DFT results

Compound, Space group, Case, Functional, Remark, Result, experiment
CoFe3Rh4, Im-3m, -, r2SCAN meta-GGA, -, density 9.95 g/cm³; energy above competing phases 0 meV/atom; cohesive energy 5.24 eV/atom; states at Fermi level 0.54 per eV per atom, -
LaOSeTl, R-3m, -, r2SCAN meta-GGA, -, formation energy -2.28 eV/atom, -
H2InO4Rh, R3m, -, r2SCAN meta-GGA, -, calculated band gap 1.93 eV, -
Hf2LaS6Tl, Pmn2_1, -, r2SCAN+rVV10, -, shear modulus 33 GPa; Young's modulus 83 GPa, -
rorisite (CaClF), P4/nmm, -, HSE06 hybrid DFT, -, calculated band gap 7.27 eV, -
CoCrF6, I4/m, start: HSE06, spin-polarised G₀W₀@HSE06, -, margin from the conduction edge up to the lowest empty d level by G0W0 from HSE06 0.00 eV, -
L21 Au2InYb, -, -, DFT (PBE), -, density 13.05 g/cm³; energy above competing phases -2 meV/atom; cohesive energy 3.16 eV/atom; states at Fermi level 0.73 per eV per atom, -
CuHfNaS3, Cmcm, -, r2SCAN meta-GGA, the crystal is unstable, energy to give off solid S 0.94 eV per S atom, -
AsFSr2, R-3m, -, r2SCAN meta-GGA, -, volume 25.8 Å³/atom, -
Ca4In2Te5, R-3m, -, r2SCAN meta-GGA, -, density 4.77 g/cm³; energy above competing phases 27 meV/atom; cohesive energy 3.69 eV/atom, -
BBeLiO3, P6_3/m, -, r2SCAN meta-GGA, -, density 2.45 g/cm³; energy above competing phases 65 meV/atom; cohesive energy 5.98 eV/atom, -
GaH4Na, Cmcm, -, r2SCAN meta-GGA, -, density 2.06 g/cm³; cohesive energy 2.37 eV/atom, -
F6KMnSc, P4/nmm, -, r2SCAN+U, -, formation energy -3.60 eV/atom, -
Hf5S8Sn2Te4, C2/m, -, r2SCAN+rVV10, -, density 6.01 g/cm³; energy above competing phases 49 meV/atom; cohesive energy 5.25 eV/atom, -
Ni8O17Rb9, P1, -, r2SCAN+U, -, density 3.78 g/cm³; energy above competing phases 52 meV/atom, -
CoCrNd2O6, P2_1/c, -, r2SCAN meta-GGA, -, formation energy -2.83 eV/atom, -
Co2FeTi, Fm-3m, -, DFT (PBE), -, density 7.45 g/cm³; energy above competing phases 20 meV/atom; cohesive energy 5.29 eV/atom; states at Fermi level 0.73 per eV per atom, -
Ag2RbSbTe4, I-42m, -, r2SCAN+rVV10, -, volume 35.0 Å³/atom, -
H2MnNa2O, R3m, -, r2SCAN meta-GGA, -, spin polarisation of a current along its best direction 0.0 %; largest altermagnetic splitting 0.00 eV; mean altermagnetic splitting 0.000 eV, -
CaCuP, P6_3/mmc, -, HSE06 hybrid DFT, -, calculated band gap 0.00 eV, "CaCuP (hexagonal, planar Cu-P sheets, P63/mmc): optical gap = 2.5 eV (film, optical transmission and reflection)"
Ga2GeTc, Pmn2_1, -, r2SCAN meta-GGA, -, volume 18.0 Å³/atom, -
HNi, P6_3/mmc, -, r2SCAN meta-GGA, -, net magnetic moment 0.00 μB/atom, -
Ca2TiO4, Fd-3m, -, HSE06 hybrid DFT, -, calculated least direct gap 5.87 eV; density 3.40 g/cm³; energy above competing phases 105 meV/atom, -
F2Pb, P4/nmm, -, HSE06 hybrid DFT, -, calculated least direct gap 5.30 eV, "F2Pb (Fm-3m): band gap = 5.84 eV (298 K, reflectance)"